Simulation summary

Formula & Symmetry & System & Theory & Remark & Volume [Å³/atom] & experimental value \\
\hline
AuPd & R-3m & - & r2SCAN+D3(BJ)-ATM & - & 16.1 & - \\
AsB4N2P & P3m1 & 3 GPa & rSCAN & - & 9.1 & - \\
V4Ni & C2/m & -3% biaxial strain in the (001) plane & DFT (r2SCAN) & - & 12.4 & - \\
Ag2CaS3SeSi & P1 & - & optPBE-vdW & - & 23.1 & - \\
CdInIrRh & F-43m & - & OFR2 & - & 16.3 & - \\
CrAl & Pm-3m & - & AM05 & not the ground state & 13.6 & - \\
RbNaAl2Si2 & P4mm & - & DFT (r2SCAN) & - & 25.1 & - \\
GeLa2MoO8 & I-4 & (001)-plane biaxial strain: +0.8% & DFT (PBEsol) & - & 13.5 & - \\
wurtzite indium bismuthide & - & - & DFT (PBEsol) & - & 37.9 & InBi (P4/nmm): volume = 29.88 Å³/atom (diffraction) \\
CaInI3 & Cmcm & - & DFT (PBEsol) & - & 37.6 & - \\
BeSe2Zn & R3m & - & DFT (r2SCAN) & - & 20.0 & - \\
CuHf2Ni & Amm2 & - & DFT (r2SCAN) & - & 16.5 & - \\
BrI2InSn & Cm & - & DFT (PBEsol) & - & 37.9 & - \\
BaPtZn3 & I4mm & - & DFT-LDA & - & 19.9 & - \\
GaNb & Cmmm & - & DFT (PBEsol) & - & 16.2 & - \\
AlB2-type VB2 & P6/mmm & -1.5% uniaxial strain along [0001] & hybrid DFT (HSE06) & - & 7.5 & unstrained VB2 (P6/mmm): volume = 7.82 Å³/atom (diffraction) \\
HgPbSeTe & Cm & - & SevenNet-l3i5 (machine-learned potential) & - & 34.3 & - \\
AuCu4La & F-43m & - & vdW-DF3-opt1 & - & 15.5 & - \\
yttrium oxide & Pbcn & 5 GPa & DFT (PBEsol) & - & 13.4 & Y2O3 (Ia-3) at ambient pressure: volume = 14.87 Å³/atom (diffraction) \\
In & Cmcm & - & DFT (PBEsol) & - & 25.8 & In (I4/mmm): volume = 26.14 Å³/atom (diffraction) \\
VNi6Bi & P4/mmm & -2% biaxial strain in the (001) plane & DFT-LDA & - & 11.6 & - \\
ErMnIr4 & F-43m & - & DFT (PBEsol) & not the ground state & 16.5 & - \\
AgBiBr6Li2 & R3 & (0001)-plane biaxial strain: +1% & DFT (PBEsol) & - & 26.7 & - \\
CoAl2Cu & P4/mmm & - & HISS & doubtful & 12.4 & - \\